DFT results

1. GeSSe, sheet: HSE06 (remark: doubtful) electron affinity 5.8 eV
2. γ-CuBr: PBE mean electron effective mass 0.12 electron masses [observed: electron mass 0.25 m_e (cubic (Td), single crystal)]
3. Sn6S3SeTe2 (space group C2/m, #12): rev-vdW-DF2 formation energy -0.5 eV per atom
4. KTlAl2Cl8 (space group Cmmm, #65): PET-MAD-S 1.6 (machine-learned potential) lowest optical phonon at the zone centre (negative if imaginary) -66.89 cm⁻¹
5. Fe2Cu2InAl (space group P-6m2, #187), at 10 GPa: PBEsol density of states at the Fermi level 0.988 states/eV per atom, spin polarisation near the Fermi level -64.19 %, largest spin moment on one atom 2.164 μB
6. Sr2IrVO6 (space group I4/m), +3% biaxial strain in the (110) plane, other dimensions held: PBE energy relative to the unstrained cell 24.36 meV/atom, mean in-plane stress, positive in tension 10.27 GPa
7. Ta2O5 (space group Cm, #8), -0.8% uniaxial strain along [001]: SevenNet-0 (machine-learned potential) volume 13 Å³ per atom [observed: unstrained Ta2O5 (Pmmm): volume 12.73 Å³/atom (diffraction)]
8. NaLaPb2O6 (space group P4/mmm): MACE-MPA-0 (machine-learned potential) bulk modulus 120 GPa
9. Fe5Co2Pd3 (space group P4/mmm, #123): LDA net magnetic moment 1.9 μB per atom
10. VReS4, sheet, -1% biaxial strain in its plane: AM05 hole mass (harmonic mean over directions) 1.528 m_e, energy relative to the unstrained cell 2.886 meV/atom, mean in-plane stress, positive in tension -1.733 N/m
11. TiSiC2 (space group P3m1): PBE hole mass (harmonic mean over directions) 0.402 m_e
12. In2GaAs3 (space group P63mc, #186), -0.5% biaxial strain in the (0001) plane: PBE strain normal to the (0001) plane 0.228 %
13. wurtzite MnSe: PBE (remark: not the ground state; doubtful: the gap is so narrow that the bands may be crossed or inverted) computed band gap 0.1 eV [observed: MnSe (P63mc): band gap 3.5 eV (nanostructure, optical gap)]
14. NaLuS2 (space group R-3m, #166), +4.5% uniaxial strain along [1-100]: PBE volume 23 Å³ per atom [observed: unstrained NaLuS2 (R-3m): volume 21.69 Å³/atom (300 K, diffraction)]
15. ScYO3 (space group R3c, #161): PET-MAD-S 1.6 (machine-learned potential) volume 13 Å³ per atom
16. NaSb (space group P21/c): PBEsol shortest distance from Na to another atom 3.202 Å
17. InGaAlP3 (space group P3m1), -2.25% uniaxial strain along [1-100], other dimensions held: HSE06@PBE computed smallest direct gap 1.784 eV
18. La2YAl3O9 (space group Cmmm, #65), +1.2% biaxial strain in the (001) plane: PBE longest distance from La to its first shell of neighbours 2.785 Å, strain normal to the (001) plane -0.848 %
19. half-Heusler TaFeSb: PBEsol (remark: without LO-TO splitting) highest zone-center phonon frequency 278 cm⁻¹
20. thortveitite-type Sc2Si2O7, +1% biaxial strain in the (001) plane: PBE lattice constant a 6.626 Å, lattice constant b 8.673 Å, lattice constant c 4.697 Å, density 3.262 g/cm³, mean distance to the nearest neighbour 1.728 Å, shortest distance from Sc to its first shell of neighbours 2.112 Å [observed: Sc2Si2O7 (C2/m): a = 6.503, b = 8.498, c = 4.682 Å (structure refinement, on the paper's own axes); unstrained Sc2Si2O7 (C2/m): density 3.39 g/cm³]
21. TiMoN2 (space group P-6m2), +1% biaxial strain in the (0001) plane: PBEsol lattice constant a 2.868 Å, lattice constant c 5.505 Å, density 7.275 g/cm³, mean distance to the nearest neighbour 2.146 Å, shortest distance from Mo to its first shell of neighbours 2.138 Å, longest distance from Mo to its first shell of neighbours 2.138 Å
22. Ru6Ge2Si (space group P-6, #174), on the lattice of Pd6Ge2Si: PBEsol net magnetic moment 0.2 μB per atom
23. Al4Se3S, sheet: HSE06@PBE computed smallest direct gap 2.898 eV
24. In5AlN6 (space group P31m, #157): r2SCAN computed band gap 0.6 eV
25. AgAuTe (space group Cmcm, #63), -1.5% uniaxial strain along [001]: PBEsol longest distance from Au to its first shell of neighbours 2.941 Å, mean transverse strain 0.225 %
26. Na2Fe2B2O7 (space group P-31c): PBE+U formation energy -2.2 eV per atom
27. NaAgO (space group Pnma, #62), at 8 GPa: PET-OMAD-S (machine-learned potential) volume 13 Å³ per atom [observed: NaAgO (I-4m2) at ambient pressure: volume 17.37 Å³/atom (diffraction)]
28. high quartz (SiO2): Vashishta (force field) volume 13 Å³ per atom [observed: volume 13.23 Å³/atom (diffraction)]
29. Ni2Cu2In3Sn (space group Pmm2, #25): PBEsol (remark: doubtful: it includes the strain energy of another functional's geometry) formation energy 0.0 eV per atom
30. stannite-type Cu2ZnSnSe4: r2SCAN formation energy -0.5 eV per atom [observed: Cu2ZnSnSe4 (I-4): formation enthalpy -391.91 kJ/mol (298 K, calorimetry from elements)]
31. VS2, sheet, +1.5% uniaxial strain along a shortest lattice vector: PBE ionization potential 5.9 eV
32. SnSiGe2 (space group P-4m2, #115), -2% uniaxial strain along [100]: GFN1-xTB (tight binding) volume 25 Å³ per atom